{"compound": "Ba2ZrSnO6", "space_group": "Fm-3m, cubic", "observed": "BaZr0.5Sn0.5O3 (alloy, Pm-3m): band gap = 4.2 eV (UV-vis diffuse reflectance at room temperature)", "method": "B3LYP", "calculated band-gap energy [eV]": 6.20}
{"compound": "TaNb4VN6", "space_group": "P-6, hexagonal", "system": "-1% uniaxial deformation along [1-100]", "method": "CHGNet 0.3.0 (machine-learned potential)", "elastic strain energy [meV atom⁻¹]": -0.259, "uniaxial stress (tension positive) [GPa]": -0.063}
{"compound": "Co3NiSi8", "space_group": "R-3m, rhombohedral", "system": "+1% [11-20] uniaxial strain, lateral dimensions fixed", "method": "PET-OMAD-S (machine-learned potential)", "elastic strain energy [meV atom⁻¹]": 1.180, "uniaxial stress (tension positive) [GPa]": 3.006}
{"compound": "CdZnTe2", "space_group": "P3m1", "system": "-0.8% uniaxial strain along [1-100]", "method": "bond-order (force field)", "elastic strain energy [meV atom⁻¹]": 0.125, "uniaxial stress (tension positive) [GPa]": -0.260}
{"compound": "ThBi2", "space_group": "P4/nmm, tetragonal", "method": "LDA", "remark": "doubtful", "near-Fermi-level density of states (DOS, window half-width ≈ 0.2 eV) [states/eV per atom]": 0.442}
{"compound": "A15 Mo3Pt", "space_group": "Pm-3n", "method": "LDA", "near-Fermi-level density of states (DOS, window half-width ≈ 0.2 eV) [states/eV per atom]": 1.014}
{"compound": "TiSiO4", "space_group": "Cmmm", "method": "PBEsol", "heat of formation [eV/atom]": -2.92}
{"compound": "2H-CuGaO2", "space_group": "P63/mmc", "observed": "CuGaO2 (R-3m): volume = 11.32 Å³/atom (diffraction)", "method": "PBEsol", "volume [Å^3/atom]": 10.9}
{"compound": "CoBr2", "system": "sheet", "method": "LAK", "IP [eV]": 6.86}
{"compound": "GdNi5", "space_group": "P6/mmm, hexagonal", "method": "PBE+U", "near-Fermi-level density of states (DOS, window half-width ≈ 0.2 eV) [states/eV per atom]": 1.091, "spin polarisation in the vicinity of the Fermi level [%]": -11.87}
{"compound": "HfSiCSn", "space_group": "Pmm2, orthorhombic", "method": "vdW-DF-cx", "volume [Å^3/atom]": 18.3}
{"compound": "Ga3N2As", "space_group": "I-4m2, tetragonal", "method": "PBE", "volume [Å^3/atom]": 15.1}
{"compound": "InTe", "system": "sheet", "method": "PBE", "frequency of the lowest Γ-point optical mode (negative values denote imaginary frequencies) [cm^-1]": 31.51}
{"compound": "Hf2SnS3Se3", "system": "sheet, biaxial strain ε∥ = +1.5%", "method": "r2SCAN", "directional harmonic mean hole mass ⟨1/mh*⟩⁻¹ [m_e]": 0.275, "elastic strain energy [meV atom⁻¹]": 4.743, "mean in-plane stress (σxx + σyy)/2 (negative in compression) [N/m]": 1.297}
{"compound": "Li16Ta2P8O", "space_group": "R-3, rhombohedral", "method": "MACE-MPA-0 (machine-learned potential)", "K0 [GPa]": 48}
{"compound": "ZnSiN2", "space_group": "R3m, rhombohedral", "system": "+1.5% (0001) biaxial strain", "method": "PBEsol", "calculated band-gap energy [eV]": 0.56}
{"compound": "Ge2Si", "space_group": "I-4m2, tetragonal", "system": "-1% (110) biaxial strain", "method": "PBEsol", "frequency of the lowest Γ-point optical mode (negative values denote imaginary frequencies) [cm^-1]": 76.58}
{"compound": "CoO2", "system": "sheet, +0.8% uniaxial strain in its plane, at right angles to a shortest lattice vector", "method": "LDA", "remark": "doubtful: the smearing may have much effect on the result", "net spin moment [μB/atom]": 0.31}
{"compound": "CsS2", "space_group": "I4/mmm, tetragonal", "method": "r2SCAN", "calculated band-gap energy [eV]": 0.00}
{"compound": "ordered Ga0.8Al0.2P", "space_group": "I-4, tetragonal", "method": "PBEsol", "volume [Å^3/atom]": 20.2}
{"compound": "YScInN3", "space_group": "C2/m, monoclinic", "system": "pressure: 12 GPa", "method": "r2SCAN", "calculated min. direct gap [eV]": 1.901}
{"compound": "ferroelectric NaNO2", "observed": "optical gap = 3.22 eV (77 K, optical absorption onset)", "method": "r2SCAN", "calculated band-gap energy [eV]": 2.87}
{"compound": "ordered MgSn0.5Ge0.5O3", "space_group": "R3, rhombohedral", "method": "AM05", "remark": "doubtful", "directional harmonic mean hole mass ⟨1/mh*⟩⁻¹ [m_e]": 2.169}
{"compound": "cubic Laves phase SrIr2", "system": "-1% (001) biaxial strain", "observed": "unstrained SrIr2 (Laves, Fd-3m): band gap = 0 eV (a metal, no gap)", "method": "SCAN", "calculated band-gap energy [eV]": 0.00}